## ordered In0.25Al0.75P (space group Amm2), +1% (100) biaxial strain
r2SCAN0 results
calculated smallest direct gap: 2.968 eV

## Li3YAs2 (space group P-3m1)
vdW-DF-cx results
remark: doubtful: the gap is so narrow that the bands may be crossed or inverted
calculated smallest direct gap: 1.137 eV

## Yb4P2O (space group I4/mmm)
hybrid DFT (HSE06) results
remark: 4f levels left out
calculated smallest direct gap: 1.884 eV
median energy of the optical transitions: 5.330 eV

## Ag2PdHg2Cl8 (space group C2/m)
DD-r2SCANH results
calculated smallest direct gap: 3.570 eV

## C6H6S6 (space group P21/c)
TASK results
calculated smallest direct gap: 3.120 eV

## C13H10N4O5 (space group C2), at a pressure of 1 GPa
HISS results
calculated smallest direct gap: 3.217 eV

## C10H14O4Pt (space group P-1), at a pressure of 2 GPa
rev-vdW-DF2 results
calculated smallest direct gap: 2.297 eV

## C2N2 (dicyanogen) (space group Pbca), at a pressure of 1 GPa
DFT-LDA results
calculated smallest direct gap: 4.552 eV

## YNi2TaO6 (space group R3), with the lattice vectors of ScNi2TaO6
DFT (PBEsol) results
calculated smallest direct gap: 1.103 eV

## α-alane (AlH3), at a pressure of 20 GPa
HSE06@PBE results
calculated smallest direct gap: 4.791 eV
experiment: AlH3 (R-3c) at ambient pressure: optical gap 3.72 eV (powder, UV-vis diffuse reflectance absorption edge)

## Tl2GeSe3 (space group P-1)
DFT-LDA results
calculated smallest direct gap: 1.191 eV
experiment: band gap 1.7 eV (triclinic)

## AlBN2 (space group P3m1)
GW (G0W0 from HSE06) results
calculated smallest direct gap: 7.260 eV

## LaAuOS (space group Cmme)
hybrid DFT (HSE06) results
calculated smallest direct gap: 1.711 eV

## BaZr4O9 (space group Pmmn)
GW (G0W0 from PBE) results
calculated smallest direct gap: 5.736 eV

## InSb3S2Te4 (space group Pm), +2% biaxial strain in the (001) plane
HSE06+D3 results
calculated smallest direct gap: 1.034 eV
energy relative to the unstrained cell: 4.837 meV/atom
mean in-plane stress, positive in tension: 1.238 GPa

## PbCdZnSe3 (space group P3m1)
DFT (PBEsol) results
calculated smallest direct gap: 1.325 eV

## ordered Sc0.25Ga0.5Al0.25N (space group Pm), +4.5% shear deformation between [100] and [010]
r2SCAN0 results
calculated smallest direct gap: 4.917 eV

## CsYCdCl6 (space group P312), on the lattice of CsScCdCl6
hybrid DFT (HSE06) results
calculated smallest direct gap: 5.745 eV

## HfZrTiSe6 (space group Cm), +1% uniaxial deformation along [100]
HSE06+D3 results
calculated smallest direct gap: 0.946 eV
energy relative to the unstrained cell: 0.819 meV/atom
uniaxial stress, positive in tension: 1.131 GPa

## rhombohedral silver bismuth selenide, at a pressure of 3 GPa
hybrid DFT (HSE06) results
calculated smallest direct gap: 1.467 eV
median energy of the optical transitions: 3.198 eV

## ordered Mg0.2Zn0.8O (space group Immm), -1% (001) biaxial strain
hybrid DFT (HSE06) results
calculated smallest direct gap: 3.167 eV
experiment: Mg0.2Zn0.8O (alloy, Fm-3m): smallest direct gap 4.73 eV (film, abstract says band gap)

## LuSbO4 (space group I41/amd), with the lattice vectors of LuVO4
DD-PBE0 results
calculated smallest direct gap: 5.126 eV

## C14H24Ge2 (space group C2/m)
rVV10 results
calculated smallest direct gap: 4.406 eV

## SiO2 (space group Fd-3m)
HSE06@PBE results
calculated smallest direct gap: 7.181 eV
experiment: SiO2 (P42/mnm): optical gap 8.75 eV (single crystal, 290 K, optical absorption threshold)

## Ba2GaO3Br (space group P4/nmm)
revPBE0 results
calculated smallest direct gap: 4.327 eV

## NaCl-type barium monoxide
r2SCAN0 results
calculated smallest direct gap: 4.215 eV
experiment: smallest direct gap 3.98 eV (NaCl type, single crystal, 2 K, direct gap at X point)

## Pb5CdSe3Te3 (space group P3m1), under biaxial strain of -4.5% in the (11-20) plane, other dimensions fixed
hybrid DFT (HSE06) results
calculated smallest direct gap: 0.727 eV
hole mass (harmonic mean over directions): 0.161 m_e
mean in-plane stress, positive in tension: -6.307 GPa

## ZrGeO4 (zirconium germanate) (space group P4/nbm)
AK13 results
calculated smallest direct gap: 4.306 eV

## CsUO3Br (space group P21/m), +1% uniaxial deformation along [010]
r2SCAN+D4 results
calculated smallest direct gap: 2.112 eV

## ZnSiSbAs (space group I212121)
PBE0 results
calculated smallest direct gap: 1.629 eV

## Ruddlesden–Popper Li2SrNb2O7 (space group I4/mmm)
DD-r2SCANH results
calculated smallest direct gap: 4.111 eV

## Cd2HgS2Te (space group Cm), at a pressure of 2 GPa
DFT-LDA results
calculated smallest direct gap: 0.195 eV